DFT results

Compound, Space group, Case, Functional, Remark, Result, experiment
smirnite (Bi2O2(TeO3)), -, -, HSE06+D3, -, calculated band gap 3.16 eV, band gap 3.21 eV
BaSrLuBiO6, Pc, "gap: HSE06, wavelength: 302, thickness: 500", "r2SCAN with independent particles and HSE06's gap, where absorption reaches 1 per μm", "by direct transitions alone, 0.23 eV above the indirect gap", photon energy at which the absorption coefficient reaches 1 μm⁻¹ 3.66 eV, -